Simulation summary

| Crystal | Symmetry | Case | Functional | Remark | Result | expt. |
|---|---|---|---|---|---|---|
| rhombohedral manganese hexafluorozirconate | No. 148 | - | r2SCAN+rVV10 | doubtful: it includes the strain energy of another functional's geometry | ΔHf -3.6 eV per atom | - |
| orthorhombic Al4 As1 N1 P2 | No. 25 | - | vdW-DF2 | - | volume 20 A^3/atom | - |
| tetragonal N6 Ta3 Ti2 Zr1 | No. 123 | - | PET-OMat-S (machine-learned potential) | - | volume 11 A^3/atom | - |
| tetragonal zirconium orthogermanate | No. 119 | - | rigid-ion Morse (force field) | doubtful: it relaxed to a cell whose proportions differ from the given one's by over 8% | volume 12 A^3/atom | ZrGeO4 (I41/a): volume 10.41 Å³/atom (diffraction) |
| rhombohedral S1 Te1 W1 | No. 160 | under biaxial strain of +2% in the (0001) plane | HISS | - | theoretical band-gap energy 0.6 eV | - |
| CaF2 | Pnnm | - | LDA | - | volume 15 A^3/atom | CaF2 (Fm-3m): volume 13.59 Å³/atom (diffraction) |
| orthorhombic Cu1 Mo2 Ru1 | No. 65 | - | r2SCAN | - | crystallographic density Dx 10.51 g/cm³; average nearest-neighbor distance 2.671 Å; unit cell dimension a 5.342 Å; unit cell dimension b 7.747 Å; lattice parameter c 2.722 Å; average Mo-site bond length (12 nearest neighbors) 2.711 Å | - |
| orthorhombic Ba1 Cu1 Sb1 Sn1 | No. 63 | - | r2SCAN | - | lowest optical-branch frequency at the BZ center (negative for an imaginary mode) 32.63 cm-1 | - |